First-principles data

r2SCAN gives monoclinic ordered ZrSe1.5S1.5 [Pm, no. 6] an ε_elec from r2SCAN of 7.91.
r2SCAN gives monoclinic CsAg3Te3 [C2/m, no. 12] an ε_elec from r2SCAN of 9.51.
r2SCAN predicts that rhombohedral Sc3GaO6 [R-3, no. 148] has an ε_elec from r2SCAN of 4.18.
r2SCAN gives La3YS6 [R-3] an ε_elec from r2SCAN of 5.34.
r2SCAN gives scheelite-type BaWO4 [I41/a] an ε_elec from r2SCAN of 3.27.
r2SCAN gives ZnSe an ε_elec from r2SCAN of 6.39. Experiment gives it an electronic permittivity of 5.9.
r2SCAN predicts that CuIn5Se4S4 [P-42m] has an ε_elec from r2SCAN of 7.27.
r2SCAN predicts that tetragonal In2SnTe [I-42d, no. 122] has an ε_elec from r2SCAN of 16.49.
r2SCAN gives Zn2GaO2N [Cmc21] an ε_elec from r2SCAN of 4.70.
r2SCAN gives CuIn4AlSe8 [P-42m] an ε_elec from r2SCAN of 7.63.
r2SCAN gives orthorhombic MgZn2Se3 [Cmc21, no. 36] an ε_elec from r2SCAN of 5.50.
r2SCAN gives orthorhombic BaZn2O3 [Cmc21, no. 36] an ε_elec from r2SCAN of 3.99.